DFT results

α-MgPd3 [I4/mmm], interstitial H (H_i) by DFT-r2SCAN => binding energy of a single interstitial H atom 0.43 eV, effective volume of one added hydrogen atom 2.7 Å^3, ΔM_tot of the cell on adding one H atom 0.00 μ_B
AgHgBr3 (10-1) surface [P21/m] by r2SCAN+D4 => ionization potential (IP) 6.23 eV
ordered CdSe0.75S0.25 [Pmn21], interstitial N (N_i) by the study of a defect (r2SCAN, against HSE06's band edges) => energy of formation of the defect with the Fermi energy at the gap centre, in the growth limit that favours it 4.04 eV, ΔEf of the interstitial (EF at mid-gap, μ of the pure element) 3.01 eV
GeAs4Te7 (10-13) surface [P-3m1] by DFT-r2SCAN => surface energy per unit area 0.20 J/m2
TiTe5 [Cmcm] by r2SCAN+D3 => density 5.97 g/cc, E_compound − E_competing phases 9 meV atom⁻¹, DOS at the Fermi level 0.11 per eV per atom
Mg2CdS3 [Cmc21] by DFT-r2SCAN => shear modulus G 19 GPa, Young's modulus 53 GPa
K2SeO3 [P-3] by DFT-HSE06 => theoretical direct band gap 5.99 eV, theoretical fundamental gap including spin–orbit effects 5.73 eV
Zr5Ge2Sb2 [Cmce] by DFT-r2SCAN => formation enthalpy -0.90 eV/atom
Nb2PdIn [Pmma] by DFT-r2SCAN => magnetic moment per atom 0.00 Bohr magnetons per atom
ZnGa2GeN4 [I-42m] by HSE06+D3 => theoretical band gap 3.16 eV; vs expt.: ZnGa2GeN4 (alloy, P63mc): band gap = 3.02 eV
Zr5Ir3 (11-20) surface [P6122] by DFT-r2SCAN => surface energy per unit area 2.00 J/m2
Y3Cu2Ga [Cmcm], (041) surface by r2SCAN+rVV10 => surface energy per unit area 1.29 J/m2
Mg2HgTe3 [Cc], interstitial Li (Li_i) by r2SCAN+rVV10, against HSE06's band edges => donor energy level below the bottom of the conduction band 0.48 eV, acceptor level above the VBM 1.60 eV, depth of the deepest CTL from the closest band edge 0.48 eV
columbite MgNb2O6 by DFT-r2SCAN => self-trapped electron level depth 1.59 eV, self-trapping energy of the electron polaron 0.65 eV, small electron polaron binding energy on a metal or metalloid site 0.65 eV
Pb3ZrTi2O9 [Pmm2] by DFT-HSE06 => formation enthalpy -2.42 eV/atom
Mg3PON3 [Pmn21] by r2SCAN+rVV10 => volume per atom 11.1 Å³ per atom
Ti(CO3)2 [P21/c] by r2SCAN, averaged at 300 K => average effective mass of holes 2.45 m0
AgPSe (100) surface [Pnma] by the study of adsorption in HSE06+D4 (starting from r2SCAN's structures) => ΔE_O* (HSE06+D4) 0.65 eV, ΔE_S* (HSE06+D4) 0.34 eV, difference in adsorption energies ΔE_ads(O) − ΔE_ads(S) from D4-corrected HSE06 0.315 eV
CoAl2 [Fm-3m], (110) surface, no spin by DFT-r2SCAN => surface energy per unit area 1.68 J/m2
Ho2Ir2Zn (112) surface [Immm] by RPA, on RPBE's structures => E_ads^RPA(CO) -1.52 eV
Pt2PdSi (011) surface [Pnma] by DFT-r2SCAN (remark: on (011), O next to Si, H to Pd and Pt) => energy of dissociatively adsorbed H2O with adjacent fragments, using the r²SCAN functional -1.00 eV
CdAsP [I212121], (010) surface by HSE06, as a correction to r2SCAN+rVV10 (remark: from the mean of two faces 0.3 eV apart; about 1.2 eV less on a face of like energy) => IP_HSE06 5.76 eV, electron affinity χ of the lowest-energy surface calculated with HSE06 4.56 eV
Mo2Ge2C [P63/mmc] by DFT-r2SCAN => formation enthalpy -0.01 eV/atom
KAlTe2 [I4/mcm] by DD-RSH-CAM with spin-orbit coupling => theoretical band gap 2.69 eV